[HSE06@PBE] SnSi5C6 (P3m1), -1% uniaxial strain along [1-100]: calculated VBM–CBM gap = 1.42 eV
[HSE06 hybrid DFT] InAlO3 (R32, rhombohedral), with the lattice vectors of InGaO3: calculated VBM–CBM gap = 3.74 eV
[DFT (PBE)] Sn4C3Ge (P-43m, cubic): calculated VBM–CBM gap = 0.00 eV
[DFT (PBE)] Hf3ReS8 (P-6m2, hexagonal), pressurized to 1.5 GPa: calculated VBM–CBM gap = 0.00 eV
[PBEsol0] HfSnO4 (Pmma), -3% biaxial strain in the (100) plane: calculated VBM–CBM gap = 5.62 eV
[HSE06 hybrid DFT] ordered W0.5Mo0.5Se2, freestanding sheet, εxx = +2.25%, other strain components zero, x ∥ shortest lattice vector: calculated VBM–CBM gap = 2.00 eV
[DFT (PBEsol)] anatase hafnium dioxide, biaxial ε∥ = -0.5%, (001) plane: calculated VBM–CBM gap = 4.45 eV; vs lab value: unstrained HfO2 (amorphous): band gap = 5.7 eV (electron energy loss spectroscopy)
[PBE+D3] In3AsSb2 (Imm2, orthorhombic): calculated VBM–CBM gap = 0.00 eV
[DFT (PBE)] ZrSiC2 (P3m1), at 9 GPa (remark: doubtful: so small a gap may close between the k-points): calculated VBM–CBM gap = 0.05 eV
[DFT (PBEsol)] GaAlCO (P3m1, trigonal), pressurized to 20 GPa: calculated VBM–CBM gap = 0.00 eV
[HSE06@PBE] wurtzite aluminium antimonide (P6_3mc, hexagonal), biaxial ε∥ = +1%, (0001) plane: calculated VBM–CBM gap = 1.34 eV; vs lab value: unstrained AlSb (zincblende, F-43m): band gap = 1.62 eV
[HSEsol] cubic strontium nickel molybdate: calculated VBM–CBM gap = 2.85 eV; vs lab value: Sr2NiMoO6 (I4/m): band gap = 2.1 eV (nanostructure, optical absorption)